Calculated properties

antifluorite K2O (Fm-3m) was studied in vdW-DF3-opt2, where its a-axis length equals 6.353 angstrom. When it is measured, a = 6.41 Å (C1). Within vdW-DF-cx, MgCr2O4 (Cmcm) is found to have an a-axis length of 2.800 angstrom, a cell parameter along the b axis of 9.531 angstrom and a cell parameter along the c axis of 9.684 angstrom. Measurements on MgCr2O4 (Cmcm) find a = 2.851, b = 9.489, c = 9.679 Å (powder, X-ray diffraction, on the paper's own axes). Within BLYP, monoclinic KEuSiS4 (P2_1) is found to have an a-axis length of 6.799 angstrom, a cell parameter along the b axis of 6.936 angstrom, a cell parameter along the c axis of 8.860 angstrom and a unit-cell angle β of 105.88 degrees. Within r2SCAN+D3, hexagonal InGaO3 is found to have an a-axis length of 3.313 angstrom and a cell parameter along the c axis of 12.014 angstrom. When it is measured, a = 3.31, c = 12.039 Å (diffraction). monoclinic barium gallium selenide Ba2GaSe4 (P2_1/c) was studied in r2SCAN0, where its a-axis length equals 13.277 angstrom, its cell parameter along the b axis equals 6.461 angstrom, its cell parameter along the c axis equals 20.844 angstrom and its unit-cell angle β equals 104.26 degrees. Experimentally, Ba2GaSe4 (P21/c) has a = 13.239, b = 6.431, c = 20.643 Å (single crystal, single-crystal X-ray diffraction, on the paper's own axes). Within vdW-DF2, pyrite-type MnSe2 is found to have an a-axis length of 6.588 angstrom. In experiments on it, a = 6.417 Å (pyrite). tetragonal intermetallic RhSn2 (I4/mcm) was studied in PBE+D3, where its a-axis length equals 6.423 angstrom and its cell parameter along the c axis equals 5.678 angstrom. In experiments on it, a = 6.412, c = 5.655 Å (high-temperature form, CuAl2 type (C16), X-ray diffraction). Within PBE0, FeSb2O4 (P42/mbc) is found to have an a-axis length of 8.704 angstrom and a cell parameter along the c axis of 5.919 angstrom. As measured, it has a = 8.616, c = 5.921 Å (powder).